Calculated properties

[rSCAN] InS, sheet, +0.5% biaxial strain in its plane: CBM effective mass = 0.38 m_0
[PBEsol] matlockite (PbFCl) (P4/nmm), at 4 GPa: CBM effective mass = 0.39 m_0
[PBE+D3] aluminum indium gallium oxide AlIn2GaO6 (R3, #146) (remark: doubtful): hole effective mass (harmonic mean over directions) = 1.631 m_0
[MEAM (force field)] Mn-Fe-Ni compound MnFe2Ni3 (P4/mmm, #123), under biaxial strain of -1% in the (001) plane: E_strained − E_unstrained = 2.312 meV per atom, average in-plane normal stress (+ tensile, − compressive) = -3.271 GPa
[PBE] Zr-Co-Cu compound Zr2CoCu (Pm, #6) (remark: doubtful: it includes the strain energy of another functional's geometry): formation enthalpy = -0.23 eV per atom
[PBEsol] Ag8Rb2Se3Te3 (Pmm2, #25), lattice fixed to that of Cs2Ag8Te3Se3: average nearest-neighbor distance ⟨dNN⟩ = 2.814 Å, average nearest-neighbor distance at the 20-coordinate Rb site = 4.056 Å
[PW91] antiperovskite MgCo3C (Pm-3m): largest on-site spin moment = 0.392 μB
[PBE+D3] rock-salt sodium hydride: cell volume per atom = 13.4 Å^3/atom; vs observed: volume 14.53 Å³/atom (diffraction)
[PBE0@PBE] B2InN3 (Amm2, #38): calculated Eg (direct) = 2.175 eV
[PBEsol] Ti-Zn compound TiZn2 (P6_3/mmc, #194): net magnetic moment μ = 0.00 μ_B/atom
[PBE+D3(BJ)] F2Na4Se2Sr (P4/mmm, #123): CBM effective mass = 0.42 m_0
[LDA] alpha-iron(III) oxide, collinear AFM, moments changing sign from one (10-10) plane to the next: largest on-site spin moment = 3.195 μB; vs observed: Fe2O3 (α, R-3c): ordered moment 4.9 μB (for Fe, 4.2 K)
[PBE] PbPtCl6 (lead hexachloroplatinate) (R-3m, #166): calculated Eg (direct) = 1.567 eV
[mBJ] ordered In1.5Ga0.5O3 (R3, #146) (remark: doubtful): hole effective mass (harmonic mean over directions) = 2.056 m_0
[PBE] yttrium aluminum nitride YAlN2 (P-3m1, #164) (remark: doubtful: it includes the strain energy of another functional's geometry): formation enthalpy = -1.22 eV per atom
[PBEsol] N2OTi2 (Cmc2_1, #36): Debye characteristic temperature from elastic data = 415.1 K